Cu3In3SeS5 (space group P31m); DFT (PBEsol); elastic constant C33 132.8 GPa; elastic constant C44 14.23 GPa; Poisson's ratio (Hill average) 0.368; longitudinal speed of sound in a polycrystal 4.397 km/s; transverse speed of sound in a polycrystal 2.012 km/s; elastic Debye temperature 243.5 K
KGeP (space group #186); DFT (PBEsol); bulk modulus 40 GPa
Ga2Al2P3N (space group #156); SevenNet-0 (machine-learned potential); lowest optical phonon at the zone centre (negative if imaginary) 63.41 cm⁻¹
B2 YZn (space group #221); DFT (PBEsol); elastic constant C44 47.06 GPa; Poisson's ratio (Hill average) 0.277; longitudinal speed of sound in a polycrystal 4.381 km/s; transverse speed of sound in a polycrystal 2.434 km/s; elastic Debye temperature 288.8 K; vs experiment: C44 47.3 GPa (single crystal, single-crystal measurement), Debye temperature 307 K (from the elastic constants, on a single crystal)
Mg3Zn3S2Te4 (space group #156); hybrid DFT (HSE06); volume 27.8 Å³ per atom
InSbTe3 (space group R3m), +1.5% shear strain between [1-100] and [0001]; r²SCAN+D3(BJ); mean distance to the nearest neighbour 2.963 Å; shortest distance from In to its first shell of neighbours 2.885 Å; longest distance from In to its first shell of neighbours 3.164 Å
Y6AlGaSe4 (space group #12), +1.5% isotropic strain within the (001) plane; PET-OMAD-S (machine-learned potential) (remark: without LO-TO splitting); highest zone-center phonon 290 cm⁻¹
ScPdAu4 (space group #12); DFT (r2SCAN); electron-phonon coupling constant λ 0.278; electrons' mean free path at 300 K 9.837 nm
Ba2Ag5LaSe5S (space group Cm); DFT (r2SCAN) (remark: without LO-TO splitting); highest zone-center phonon 226 cm⁻¹
RbNaZn2Sb2 (space group #164), in the RbNaZn2As2 lattice; hybrid DFT (HSE06); calculated smallest direct gap 1.210 eV
HfMoGe (space group Pnma); SOGGA; density of states within about 0.4 eV of the Fermi level 0.455 states/eV per atom
LaYInAl (space group #216); DFT (PBEsol); lowest optical phonon at the zone centre (negative if imaginary) 126.9 cm⁻¹
stannite-type Cu2CdGeTe4; MS0; volume 28.0 Å³ per atom
GaAlBP3 (space group #44); DFT (PBEsol) (remark: doubtful); static dielectric constant 11.9
FeB (space group Cmcm), +1.2% biaxial strain in the (001) plane; WC; magnetic moment 0.76 μB per atom; vs experiment: FeB (Pnma): net moment 0.55 μB/atom (from magnetic isotherms, on a polycrystal)
GaNbO4 (space group #82), uniaxial [110] strain of +2%, laterally clamped; evGW0@PBEsol; calculated smallest direct gap 7.293 eV
Li2HgGeS2Se2 (space group #5); DFT (r2SCAN); formation energy -0.81 eV per atom
Ba4SbBr5 (space group #71); vdW-DF-cx; hole mass (harmonic mean over directions) 0.569 m_e
La6IrO12 (space group R-3), +2.4% uniaxial strain along [0001]; r²SCANh; calculated band gap 2.03 eV
Ti2CAs (space group #194); hybrid DFT (HSE06); formation energy -1.04 eV per atom
FeNiP (space group P-62m), +1.8% shear strain between [11-20] and [0001]; MS0; calculated band gap 0.00 eV
Sn3S4Se2 (space group C2/m), -4.5% uniaxial strain along [010]; r²SCAN+D3(BJ); longest distance from Se to its first shell of neighbours 2.717 Å; mean transverse strain 1.127 %
W10CuAg (space group Immm); DFT-LDA (remark: doubtful: it includes the strain energy of another functional's geometry); energy of mixing from W5Ag and W5Cu in the Cmmm structure 0.122 meV/atom
beta-MgAgSb (space group P4/nmm), +0.75% biaxial strain in the (100) plane; DFT (r2SCAN); volume 22.4 Å³ per atom; vs experiment: unstrained MgAgSb (I-4c2): volume 22.27 Å³/atom (diffraction)